{"compound": "gold", "measured": "volume 16.96 Å³/atom (diffraction)", "method": "PBEsol", "volume [Å^3/atom]": 17.0}
{"compound": "matlockite-type SrFBr", "space_group": "#129", "system": "-3% strain along [110], no Poisson relaxation", "method": "r2SCAN", "remark": "doubtful", "hole effective mass m_h* harmonically averaged over directions [m0]": 1.193}
{"compound": "Ag1 Cu2 Sn1", "space_group": "#156", "method": "vdW-DF-cx", "volume [Å^3/atom]": 16.7}
{"compound": "cubic hafnium oxide", "space_group": "#225", "system": "pressurized to 9 GPa", "method": "PBE", "hole effective mass m_h* harmonically averaged over directions [m0]": 0.730}
{"compound": "Mg1 P2 Sn1", "space_group": "#122", "method": "PBEsol", "volume [Å^3/atom]": 24.8}
{"compound": "Au1 Li2", "space_group": "#160", "method": "PET-OMAD-S (machine-learned potential)", "heat of formation [eV per atom]": -0.25}
{"compound": "Cu3Mg2CdSb4", "space_group": "P-42m", "method": "PBEsol", "density of electronic states g(E) within roughly 0.2 eV on either side of the Fermi level [states/eV per atom]": 0.392}
{"compound": "Ba1 Cd1 F1 Sb1", "space_group": "#129", "system": "lattice fixed to that of BaCdAsF", "method": "HSE06@PBE", "computed bandgap [eV]": 0.93}
{"compound": "strontium hafnate", "space_group": "#127", "system": "ε_[110] = +1.5%, uniaxial", "measured": "unstrained SrHfO3 (orthorhombic perovskite, Pnma): density 7.6 g/cm³", "method": "r2SCAN", "lattice parameter along the a axis [Å]": 5.778, "lattice constant c [Å]": 4.122, "crystallographic density D_x [g/cm3]": 7.582, "average nearest-neighbor distance ⟨d_NN⟩ [Å]": 2.185, "distance from strontium to the closest atom in its first coordination shell [Å]": 2.646, "first-shell Sr bond distance (max.) [Å]": 2.889}
{"compound": "Cl1 Sb1 Sn1", "space_group": "#156", "system": "pressurized to 4 GPa", "method": "LDA", "volume [Å^3/atom]": 26.0}
{"compound": "In2 S1 Se1", "space_group": "#160", "method": "PET-OMat-S+D3(BJ) (machine-learned potential)", "elastic stiffness constant C44 [GPa]": 7.86}
{"compound": "Hf1 N3 W2", "space_group": "#10", "method": "PBE", "remark": "doubtful: it relaxed to a cell whose proportions differ from the given one's by over 8%", "heat of formation [eV per atom]": -0.41}
{"compound": "Ge1 Sc2 Se2 Te2", "space_group": "#44", "method": "PET-OMat-S (machine-learned potential)", "remark": "without LO-TO splitting", "highest optical phonon frequency at Γ [1/cm]": 237}
{"compound": "hawleyite (cadmium sulfide)", "system": "pressurized to 3 GPa", "measured": "CdS (P63mc) at ambient pressure: size of the birefringence 0.017 (single crystal, at 1400 nm)", "method": "PBE", "double refraction (n_e − n_o)": 0.000}
{"compound": "hafnium silicate", "space_group": "#164", "method": "PBE+U", "hole effective mass m_h* harmonically averaged over directions [m0]": 1.374}
{"compound": "Re1 S2 Se2 Ti1", "space_group": "#156", "system": "pressurized to 1.5 GPa", "method": "PBE+D3(BJ)", "computed bandgap [eV]": 0.00}
{"compound": "cubic thorium dioxide", "system": "sheared by +5.4% between the [001] and [110] axes", "method": "vdW-DF-cx", "elastic strain energy [meV/atom]": 10.30, "shear stress [GPa]": 4.218}
{"compound": "Zn4Te3S", "space_group": "P-43m", "system": "-2.4% biaxial strain in the (001) plane, other dimensions held", "method": "PBEsol", "hole effective mass m_h* harmonically averaged over directions [m0]": 0.211, "elastic strain energy [meV/atom]": 12.66, "avg. in-plane stress (+ = tension) [GPa]": -3.271}
{"compound": "C2 Hf1 W1", "space_group": "#123", "system": "lattice fixed to that of HfNbC₂", "method": "PBE", "Debye temperature Θ_D from the average sound velocity [K]": 518.9}
{"compound": "Co2 Ni1 Si6", "space_group": "#65", "method": "PBEsol", "density of electronic states g(E) within roughly 0.4 eV on either side of the Fermi level [states/eV per atom]": 0.267}
{"compound": "Pb5 Si3", "space_group": "#160", "method": "LAK", "density of electronic states g(E) within roughly 0.2 eV on either side of the Fermi level [states/eV per atom]": 0.144}
{"compound": "Co1 Ni1 Pd2", "space_group": "#225", "system": "pressurized to 6 GPa", "method": "RPBE", "magnetization M [μB per atom]": 0.84}
{"compound": "In1 N4 Sc3", "space_group": "#187", "system": "sheared by +1.5% between the [11-20] and [0001] axes", "method": "PBE", "average electron effective mass [m0]": 0.24}
{"compound": "orthorhombic tridymite (silica)", "space_group": "#20", "system": "ε_[010] = +1.5%, uniaxial", "measured": "SiO2 (amorphous): electron mass 0.5 m_e (film, tunnelling effective mass, thermally grown thin oxide, Fowler-Nordheim tunnelling)", "method": "revPBE+D3(BJ)", "average electron effective mass [m0]": 0.82}
{"compound": "Bi1 Ge2 Sb3 Se4 Te4", "space_group": "#8", "method": "PBEsol", "lattice parameter along the a axis [Å]": 12.97, "b lattice parameter [Å]": 5.830, "lattice constant c [Å]": 11.89, "crystallographic density D_x [g/cm3]": 6.309, "average nearest-neighbor distance ⟨d_NN⟩ [Å]": 2.724, "conventional-cell β [°]": 115.2}
{"compound": "Ge2 S1 Se1", "space_group": "#11", "system": "+1.5% strain along [010], no Poisson relaxation", "measured": "unstrained Ge2 S1 Se1 (alloy, Pnma): band gap 1.28 eV (optical absorption)", "method": "HSE06@PBE", "remark": "doubtful: the step to a band edge, which was taken from another method's bands, may not hold here", "computed bandgap [eV]": 1.50}
{"compound": "perovskite-type CdVO₃", "method": "LDA", "density of electronic states g(E) within roughly 0.4 eV on either side of the Fermi level [states/eV per atom]": 0.469, "maximum atom-resolved spin moment [μ_B]": 0.000}
{"compound": "Al2 In1 N4 Sc1", "space_group": "#156", "method": "SevenNet-l3i5 (machine-learned potential)", "volume [Å^3/atom]": 12.9}
{"compound": "Ag2 K3 O2 Rb3", "space_group": "#115", "method": "PBE", "remark": "without LO-TO splitting", "highest optical phonon frequency at Γ [1/cm]": 260}
{"compound": "Ge1 Si1", "space_group": "#164", "system": "ε_[0001] = -1.5%, uniaxial", "method": "PBEsol", "avg. transverse strain ε_T [%]": 0.245}
{"compound": "La1 Na1 O2", "space_group": "#166", "system": "pressurized to 10 GPa", "method": "PBEsol", "volume [Å^3/atom]": 17.8}
{"compound": "zinc silicon nitride", "space_group": "#156", "method": "PBEsol+D3(BJ)+SOC", "hole effective mass m_h* harmonically averaged over directions [m0]": 0.636}